DFT results

With optB88-vdW, we obtain for Mo₄InB₂P [P6̄m2] an average DOS within approximately ±0.2 eV of the Fermi level of 0.504 states/eV per atom.

Calculations on ScZrRu₂ [Fm3̄m] with TM yield a calculated energy band gap of 0.0 eV.

Calculations on Sn2TiS2Se4 [P-3m1] (+3% biaxial strain in the (0001) plane) with MACE-MPA-0+D3(BJ) (machine-learned potential) yield a softest optical mode frequency at q = 0 (negative if unstable) of 15.85 cm-1.

With r2SCAN, we obtain for Ag₆AsPS₈ [Pm] (uniaxial [100] strain of -1.6%) a volume of 22 A^3/atom.

With vdW-DF-cx, we obtain for Ti₂Pt₂PbSi [R3m] a volume of 19 A^3/atom.

Calculations on Be₃CdTe₄ [Cm] with r2SCAN yield a directional harmonic mean hole mass ⟨1/m_h*⟩⁻¹ of 0.391 m_0, a modulus of rigidity (Hill average) of 28.92 GPa, a VRH-averaged elastic modulus E of 73.35 GPa, a highest phonon frequency at q = 0 for the cell used in the calculation of 477.0 cm-1, a ΔE_mix vs. P63mc CdTe and P63mc BeTe of 69.07 meV/atom and a Poisson's ratio from the Hill-averaged bulk and shear moduli of 0.268.

With Stillinger-Weber (force field), we obtain for HgCd₂TeSe₂ [Cm] a volume of 30 A^3/atom.

Calculations on TiFe₂Pb [Fm3̄m] with SCAN yield a volume of 14 A^3/atom.

Calculations on Cu₃O [P3̄1m] (pressurized to 6 GPa) with HISS (remark: doubtful) yield a calculated E_g^dir of 1.321 eV.

Calculations on Ba₂VO₄ [I4/mmm] (under biaxial strain of +2% in the (100) plane) with optB86b-vdW+U yield a largest local magnetic moment (spin contribution) of 0.986 μB.

With PET-OMat-S (machine-learned potential), we obtain for Ta₆TiVCo₄ [Amm2] a modulus of rigidity (Hill average) of 59.99 GPa, a VRH-averaged elastic modulus E of 163.9 GPa, a highest phonon frequency at q = 0 for the cell used in the calculation of 314.7 cm-1, a ΔE_mix vs. Fmm2 Ta₃TiCo₂ and Fmm2 Ta₃VCo₂ of -0.815 meV/atom, a Poisson's ratio from the Hill-averaged bulk and shear moduli of 0.366 and a polycrystalline longitudinal elastic wave velocity v_l of 4.670 km/s.

With HSE06, we obtain for YSc₂Au₃ [P4/mmm] a calculated energy band gap of 0.0 eV.

Calculations on zinc-blende BeSe [F-43m] with PET-OMAD-S (machine-learned potential) yield a K_0 of 76 GPa. In the lab, it shows a bulk modulus of 92.2 GPa.

With r2SCAN, we obtain for NaLi3Sr2Te4 [Cm] (remark: without LO-TO splitting) a highest phonon wavenumber at q = 0 (without LO–TO splitting) of 311 cm-1.

Calculations on hcp cadmium [P6₃/mmc] with optB86b-vdW yield a volume of 22 A^3/atom. In the lab, it shows a volume of 21.59 Å³/atom (diffraction).

Calculations on Zr2VRe [R-3m] with PBEsol+DMFT yield a maximum dynamically screened moment of a d shell in the paramagnetic state of 2.610 μB and a highest instantaneous on-site magnetic moment of the d electrons of 2.952 μB.

With r2SCAN, we obtain for TiAg2Au [Fmmm] a volume of 17 A^3/atom.

Calculations on HfTiCN [R3m] (lattice parameters set to VTiCN values) with vdW-DF2 yield an average DOS within approximately ±0.2 eV of the Fermi level of 0.259 states/eV per atom, a ⟨v_F⟩ of 7.386 10⁵ m/s, an intraband plasma frequency ω_p (isotropic average) of 6.770 eV, a basal-plane Drude plasma energy ħω_p of 6.699 eV, a ħω_p,c of 6.910 eV and a direction-averaged ρλ of 8.629 10⁻¹⁶ Ω m².

Calculations on Sc₄AsSb₂Bi [P2/m] with PBEsol yield an average DOS within approximately ±0.2 eV of the Fermi level of 0.194 states/eV per atom, a modulus of rigidity (Hill average) of 39.04 GPa, a VRH-averaged elastic modulus E of 99.71 GPa, a Poisson's ratio from the Hill-averaged bulk and shear moduli of 0.277, a polycrystalline longitudinal elastic wave velocity v_l of 4.518 km/s and an aggregate shear-wave velocity V_S of 2.509 km/s.

Calculations on Ca₄LaB₃O₁₀ [Cm] with r2SCAN yield a lattice parameter a of 8.147 Å, a cell parameter along the b axis of 16.05 Å, a c-axis length of 3.628 Å, a density of 3.511 g/cc, an avg. NN distance r_NN of 1.689 Å and a cell angle beta (conventional cell) of 101.4 deg. In the lab, Ca4LaB3O10 (Cm) shows a = 8.166, b = 16.076, c = 3.631 Å (295 K, powder XRD, on the paper's own axes).

Calculations on copper aluminum diselenide [P4₂/m] with Hartree-Fock (remark: doubtful: it includes the strain energy of another functional's geometry) yield an E − E(I4̄2d) of 77.77 meV/atom.

With PET-OMat-S (machine-learned potential), we obtain for TiTaPtAl5 [Pmm2] a softest optical mode frequency at q = 0 (negative if unstable) of 88.85 cm-1.

With HSE06, we obtain for ordered Li₂Te₀.₅Se₀.₅S₂ [C2/m] a calculated E_g^dir of 2.079 eV.

With LDA, we obtain for ScGaN2 [P4mm] a calculated E_g^dir of 0.318 eV.

With HSE06, we obtain for magnesium germanium phosphide [P4̄m2] a calculated energy band gap of 1.0 eV. In the lab, MgGeP2 (sphalerite, F-43m) shows a band gap of 2.0 eV.

With PBEsol, we obtain for Ti₃GaC₂ MAX phase a softest optical mode frequency at q = 0 (negative if unstable) of 77.04 cm-1, a phonon-limited in-plane resistivity ρ_ab at room temperature of 12.70 uOhm cm, a phonon-limited electrical resistivity ρ_c at room temperature of 67.48 uOhm cm, an EPC constant λ of 0.219 and a mean free path l_e of conduction electrons at room temperature of 10.56 nm.

With HSE06, we obtain for distrontium cuprate [Immm] (under biaxial strain of +2% in the (010) plane) a calculated energy band gap of 0.0 eV. As measured, unstrained Sr2CuO3 (single-chain cuprate, Immm) has a band gap of 1.5 eV.

With WC, we obtain for ScMo₅ [C2/m] (under biaxial strain of +0.75% in the (001) plane) an average DOS within approximately ±0.2 eV of the Fermi level of 0.681 states/eV per atom, an E_strained − E_unstrained of 2.250 meV/atom and a mean in-plane normal stress in the tension-positive convention of 2.982 GPa.

Calculations on Se4O9 [R-3] (-3% biaxial strain in the (0001) plane, other dimensions held) with rVV10 yield an E_strained − E_unstrained of 11.82 meV/atom and a mean in-plane normal stress in the tension-positive convention of -5.519 GPa.

Calculations on Hg₇S₂Se₂Te₃ [C2/m] with r2SCAN yield a ΔH_f of -0.1 eV per atom.

Calculations on Ta₂Mo [Fmmm] with PET-OMat-S (machine-learned potential) yield a ΔH_f of -0.1 eV per atom.

Calculations on NaBrF2 [P63/mmc] with PBEsol yield a ΔH_f of -1.7 eV per atom.